Computed values

the (11-20) wurtzite cadmium monoxide surface (7.3 Å thick layer) was studied in PBE+D3, where its ionization energy equals 5.93 eV.
sc arsenic was studied in PBE, where its lattice constant a equals 2.731 angstrom, its density equals 6.106 g cm⁻³, its nearest-neighbor distance averaged over all atoms equals 2.731 angstrom and its average distance from As to its 6 nearest neighbors equals 2.731 angstrom. Experimentally, As (grey metallic (rhombohedral), R-3m) has a density of 5.72 g/cm³.
Within TPSS, Al-site Ga in wurtzite aluminium nitride [#186] (substituted fraction x = 1/24) (remark: doubtful: it includes the strain energy of another functional's geometry) is found to have an energy of substitution of 1.98 eV.
the (001) rock salt carborundum surface (8.1 Å thick layer) was studied in PW91 (remark: doubtful: it includes the strain energy of another functional's geometry), where its γ_surf equals 1.28 J/m2. Measurements on SiC (phase not stated) find a mean surface energy of 2.8 J/m² (ceramic).
Ge3Sb2Se3Te3 [#8] was studied in mBJ, where its calculated max. energy gap near EF equals 0.550 eV and its calculated E_LUMO − E_HOMO equals 0.550 eV.
Within PBE+D3(BJ), AlCl3 (aluminum trichloride) [#12] (+2.4% biaxial strain in the (001) plane) is found to have a lattice constant a of 6.084 angstrom, a unit cell dimension b of 10.53 angstrom and a cell parameter along the c axis of 6.173 angstrom. When AlCl3 (C2/m) is measured, a = 5.914, b = 10.234, c = 6.148 Å (diffraction structure refinement, on the paper's own axes).
the (11-20) Al4BiAs2Sb surface [#160] (6.4 Å thick layer) was studied in PBE+D3 (remark: doubtful: it includes the strain energy of another functional's geometry), where its γ_surf equals 0.73 J/m2.
A neutral Sb vacancy in GaAlPSb [R3m] (28-atom cell, from the pure elements) was studied in SevenNet-l3i5 (machine-learned potential), where its defect formation energy equals 1.73 eV.